- monoclinic ordered W$_{0.125}$Mo$_{0.875}$N (space group Cm, monoclinic), neutral Mo vacancy (V$_{\mathrm{Mo}}$) (site 4 of 5), 32-atom cell, μ$_i$ = μ$_i$(pure element): PET-OMAD-S (machine-learned potential) defect formation enthalpy ΔH$_f$ 1.44 eV
- W2SSe3 (space group Pmn21), sheet, 3 layers: r²SCAN+D3(BJ) cleavage energy 0.49 J m⁻²
- orthorhombic Rb$_2$SnBr$_3$Cl$_3$ (space group Fmm2, orthorhombic): DFT (PBE) ΔH$_f$ -1.42 eV atom⁻¹
- trigonal H$_2$Cd$_2$O$_2$BrCl(11$\bar{2}$0) (space group P3m1, trigonal), 5.5 Å thin film: DFT (r2SCAN) E$_{vac}$ − E$_{VBM}$ 7.18 eV
- Pd6GeSi2 (space group P3), neutral Ge-on-Si antisite (site 2 of 2), 27-atom cell, from the pure elements: AM05 (remark: doubtful: it includes the strain energy of another functional's geometry) defect formation enthalpy ΔH$_f$ 0.64 eV
- monoclinic Cs$_2$TiBrI$_2$Cl$_3$ (space group Cm, monoclinic): DFT (LDA) V/N 31.8 Å³ per atom
- B1 magnesium oxide(001), 6.3 Å thin film: WC (remark: doubtful: it includes the strain energy of another functional's geometry) surface energy 0.98 J m⁻²; vs measured: surface energy 1.15 J/m² ((001) face, extrapolated to 0 K)
- tetragonal LaRu$_2$Si$_2$ (space group I4/mmm, tetragonal), Ag replacing Ru (Ag$_{\mathrm{Ru}}$), on 1 of 10 sublattice sites: DFT (PBE) average DOS within approximately ±0.4 eV of the Fermi level 0.494 states/eV per atom
- triclinic Re$_3$S$_4$Cl (space group P$\bar{1}$, triclinic), free-standing 2D crystal, 1 ML: HSE06@PBE E$_{vac}$ − E$_{VBM}$ 7.19 eV
- fcc aluminum(001), 22.2 Å thin film: DFT (LDA) (remark: doubtful: the k-mesh, or the interpolation on it, may be too coarse) average DOS within approximately ±0.2 eV of the Fermi level 0.435 states/eV per atom
- orthorhombic NaGe$_3$P$_3$ (space group Pmc2$_1$, orthorhombic): HSE06@PBE calculated widest gap in the density of states around E$_F$ 1.719 eV, calculated energy gap between occupied and unoccupied states 1.719 eV; vs measured: optical gap 2.06 eV (at an unstated temperature, by diffuse reflectance)
- tetragonal NiZnAl$_4$ (space group I422, tetragonal): MACE-MPA-0 (machine-learned potential) C$_{44}$ 35.54 GPa
- monoclinic HfSn$_2$S$_5$Se (space group Cm, monoclinic), free-standing 2D crystal, N = 2 layers: HSE06@PBE calculated min. direct gap 2.010 eV
- Sn3C2Ge (space group P3m1), (11-20) surface, 3.7 Å film: DFT (LDA) EA 4.38 eV
- AgTlTe (space group Pnma), (010) surface, 4.9 Å film: DFT (PBE) surface energy 0.17 J m⁻²
- orthorhombic sodium tellurite(100) (space group Pma2, orthorhombic), 15.9 Å thin film: DFT (r2SCAN) E$_{vac}$ − E$_{VBM}$ 4.24 eV
- trigonal TiMoC(11$\bar{2}$0) (space group P3m1, trigonal), 6.0 Å thin film: DFT (PBE) average DOS within approximately ±0.2 eV of the Fermi level 0.917 states/eV per atom
- cubic NiIr$_3$ (space group Pm$\bar{3}$m, cubic): DFT (PBEsol) average DOS within approximately ±0.4 eV of the Fermi level 1.468 states/eV per atom, degree of spin polarisation around E$_F$ -2.67 %, maximum local spin moment 0.631 Bohr magnetons
- tetragonal Zn$_3$STe$_2$(100) (space group I$\bar{4}$m2, tetragonal), 4.2 Å thin film: DFT (PBE) surface energy 0.20 J m⁻²
- orthorhombic ordered In$_{0.5}$Ga$_{0.5}$S(100) (space group Pmn2$_1$, orthorhombic), 3.8 Å thin film: HSE06@PBE calculated E$_{gap}$ 1.92 eV
- monoclinic Mo$_3$S$_4$Se$_2$ (space group Cm, monoclinic), free-standing 2D crystal, 1 ML: r²SCAN+D3(BJ)-ATM (remark: doubtful) E$_{vac}$ − E$_{VBM}$ 6.18 eV
- monoclinic KAgO$_2$ (space group P2$_1$/c, monoclinic): MACE-MPA-0 (machine-learned potential) B$_0$ 51 GPa
- TiSiC2 (space group P3m1): DFT (LDA) (remark: doubtful: it includes the strain energy of another functional's geometry) ΔH$_f$ -0.10 eV atom⁻¹
- monoclinic Mg$_2$ZnCl$_6$ (space group C2/m, monoclinic), free-standing 2D crystal, 1 ML: PBE+D3(BJ) CBM effective mass 0.67 m₀